First-principles data

DFT-LDA run on ZnSiN2 (zinc silicon nitride) [R3m, No. 160], Ga at the Si position, 1 in 7 (remark: doubtful: it includes the strain energy of another functional's geometry) finished: substitution energy = 1.00 eV
rev-vdW-DF2 run on CrTaTe4 [Pmn2_1, No. 31], sheet, 1 layer finished: formation energy per atom = -0.13 eV per atom
PBE0 run on In4Se3S [C2/m, No. 12], Pb at the In position (site 4 of 4), 6.25% Pb finished: calculated max. energy gap near E_F = 0.288 eV, calculated energy gap between occupied and unoccupied states = 0.000 eV
r2SCAN+D3(BJ) run on SnGeSiN4 [P2_1/m, No. 11] finished: lowest zone-centre optic mode frequency (negative when imaginary) = 91.38 cm⁻¹
DFT (PBEsol) run on Sc3Pb [I4/mmm], (100) surface, 6.5 Å film finished: calculated E_gap = 0.00 eV
PET-OMAD-S (machine-learned potential) run on GeSi3 [Pmc2_1, No. 26] finished: volume = 20.6 Å³ per atom
DFT (r2SCAN) run on Cr2SbBr2I [Pmm2, No. 25], sheet, 2 layers (remark: doubtful) finished: mean density of states in a window of roughly ±0.2 eV centred on E_F = 0.430 states/eV per atom
PBE+rVV10L run on CoCu [P-3m1] finished: mean density of states in a window of roughly ±0.4 eV centred on E_F = 0.778 states/eV per atom, spin polarization near the Fermi level = -57.21 %, maximum local spin moment = 1.688 Bohr magnetons
DFT (PBEsol) run on Mg4ZnO5 [C2/m, No. 12] finished: lattice constant a = 9.904 Å, unit cell dimension b = 2.990 Å, cell length c = 7.314 Å, density ρ = 4.275 g/cc, mean distance to the closest neighbouring atom = 2.103 Å, lattice angle β of the conventional cell = 119.5 °
HSEsol run on α-aluminum phosphate finished: calculated E_gap = 7.51 eV [observed: AlPO4 (phase not stated): optical gap = 8.1 eV]
vdW-DF run on Mo2SSe3 [P2_1/m, No. 11], sheet, 1 layer finished: CBM effective mass = 0.61 m₀
DFT (PBEsol) run on (110) BaSrCa8 surface [P4/m, No. 83], 18.6 Å film finished: mean distance to the closest neighbouring atom = 3.841 Å, extent of the slab's atomic coordinates along the surface normal = 17.30 Å, min. internuclear distance = 3.794 Å
DFT (r2SCAN) run on WMoO6 [Pm, No. 6] (remark: doubtful) finished: CBM effective mass = 0.86 m₀
DFT (r2SCAN) run on NaAlGe [P4/nmm, No. 129] finished: volume = 21.0 Å³ per atom [observed: volume = 21.46 Å³/atom (diffraction)]
PET-MAD-S 1.6 (machine-learned potential) run on (100) ZrTiSi2 surface [P2_1/m, No. 11], 5.1 Å film finished: surface energy = 1.92 J m⁻²
rVV10 run on WTiMo2Te8 [Cm, No. 8] finished: lattice constant a = 7.299 Å, unit cell dimension b = 28.08 Å, cell length c = 3.632 Å
DFT (PBEsol) run on (010) CaPtGa surface [Pnma, No. 62], 4.4 Å film finished: workfunction = 2.77 eV
DFT (PBEsol) run on Li2NbBiO6 [R3], neutral Bi vacancy, 40-atom cell finished: net spin magnetization integrated over the cell = 5.002 Bohr magnetons, maximum local spin moment = 0.677 Bohr magnetons
DFT (PBEsol) run on Al2AsPO8 [I-4, No. 82] (remark: doubtful: it includes the strain energy of another functional's geometry) finished: formation energy per atom = -2.37 eV per atom
RPBE run on YScAl2O6 [R32, No. 155] finished: CBM effective mass = 2.66 m₀
RPBE run on SnSi3C2Ge2 [P3m1, No. 156], Sb at the Sn position, 1 in 4 finished: mean density of states in a window of roughly ±0.4 eV centred on E_F = 0.160 states/eV per atom
rSCAN run on marcasite-type RuSb2 [Pnnm], under -2.4% of biaxial strain in the (001) plane finished: calculated energy gap between occupied and unoccupied states = 0.062 eV
rev-vdW-DF2 run on GeBiSbSe4 [R3m, No. 160] finished: lattice constant a = 4.061 Å, cell length c = 39.18 Å, density ρ = 6.404 g/cc, mean distance to the closest neighbouring atom = 2.812 Å, average interlayer spacing = 13.06 Å
rev-vdW-DF2 run on TiPtS2Se2 [P-3m1, No. 164], Ga at the Pt position, 1 in 4 finished: mean density of states in a window of roughly ±0.4 eV centred on E_F = 0.298 states/eV per atom
WC run on (001) NaCl-type barium selenide surface, 6.6 Å film finished: conduction band minimum below the vacuum level = 2.14 eV [observed: BaSe (cubic, Fm-3m): electron affinity = 0.95 eV (298 K)]
DFT (PBEsol) run on IrCuGe2 [Pnnm], (010) surface, 9.8 Å film finished: workfunction = 4.55 eV
DFT (PBE) run on (11-20) ZnHfO3 surface [R3c, No. 161], 10.6 Å film finished: conduction band minimum below the vacuum level = 3.40 eV
DFT (PBEsol) run on AlCu [P63/mmc] finished: mean density of states in a window of roughly ±0.4 eV centred on E_F = 0.243 states/eV per atom
DFT (PBEsol) run on Ta4NbVC2N4 [P3m1] finished: mean density of states in a window of roughly ±0.4 eV centred on E_F = 0.421 states/eV per atom
PET-OMAD-S (machine-learned potential) run on V10B4PbSi [I422, No. 97] finished: K_0 = 195 GPa
PET-OMAD-S (machine-learned potential) run on (110) MoGeSi surface [I4mm, No. 107], 9.2 Å film finished: surface energy = 1.87 J m⁻²
DFT (PBE) run on HfZrN2 [C2/m], (010) surface, 6.5 Å film finished: workfunction = 3.27 eV